First-principles data

Within DFT-PBEsol, FeCo₂ (space group P6̄m2) is found to have a volume of 10.3 A^3/atom.
Al2AsSb (space group Pmm2) was studied in DFT (r2SCAN), where its volume equals 26.0 A^3/atom.
Ga₅AlP₆ (space group Cm) was studied in DFT-PBE, where its volume equals 21.0 A^3/atom.
CoCu3 (space group Pm-3m) was studied in MEAM (force field), where its volume equals 11.8 A^3/atom.
MnAu₄ (space group I4/m) was studied in PET-OMat-S (machine-learned potential), where its volume equals 17.3 A^3/atom.
Within SevenNet-l3i5 (machine-learned potential), HfPtGe₂ (space group Pmn2₁) is found to have a volume of 18.2 A^3/atom.
Within PET-MAD-S 1.6 (machine-learned potential), zinc-blende AlP (space group F4̄3m) is found to have a volume of 20.5 A^3/atom.
Within DFT-PBEsol, Sc₂GeSiO₇ (space group Cm) is found to have a volume of 11.9 A^3/atom.
WSSe (space group R3m) was studied in PBE+D3(BJ), where its volume equals 18.6 A^3/atom.
Within PET-OMat-S (machine-learned potential), GaAs is found to have a volume of 23.8 A^3/atom. When GaAs (F-43m) is measured, the volume is 22.59 Å³/atom (diffraction).
PbSnSeS (space group C2) was studied in DFT (r2SCAN), where its volume equals 27.5 A^3/atom.
Bi₂O₂Te (space group I4/mmm) was studied in MACE-MPA-0 (machine-learned potential), where its volume equals 20.6 A^3/atom.
Within EAM (force field), CuNi3 (space group Pm-3m) is found to have a volume of 11.3 A^3/atom.
Within rigid-ion Morse (force field), LiAlSi2O6 (space group C2/c) is found to have a volume of 9.8 A^3/atom. In experiments on it, the volume is 9.71 Å³/atom (54 K, diffraction).
Within DFT-PBE, Cs₂Pb₂Cl₅F (space group Amm2) is found to have a volume of 34.3 A^3/atom.
InP was studied in PBE+D4, where its volume equals 25.8 A^3/atom. As measured, it has a volume of 25.03 Å³/atom (diffraction).
Within DFT-PBEsol, YNi2Si2 (space group I4/mmm) is found to have a volume of 14.6 A^3/atom. In experiments on it, the volume is 14.97 Å³/atom (diffraction).
Within DFT (LDA), MgInAl₂Si₂ (space group Pmn2₁) is found to have a volume of 18.3 A^3/atom.
IrPd₃ (space group Pm3̄m) was studied in MACE-MPA-0 (machine-learned potential), where its volume equals 14.9 A^3/atom.
Within SevenNet-0+D3(BJ) (machine-learned potential), xenotime-type ScAsO₄ is found to have a volume of 11.7 A^3/atom.
NiAg₃ (space group P4/mmm) was studied in SevenNet-l3i5 (machine-learned potential) (remark: doubtful: it relaxed to a cell whose proportions differ from the given one's by over 8%), where its volume equals 16.5 A^3/atom.
Within DFT-PBEsol, CdZnTe₂ (space group R3m) is found to have a volume of 31.0 A^3/atom.
FeCo₂Pt (space group C2/m) was studied in PET-OMat-S (machine-learned potential), where its volume equals 11.9 A^3/atom.
Within PET-MAD-S 1.6 (machine-learned potential), Ti2HfCN2 (space group Immm) is found to have a volume of 10.5 A^3/atom.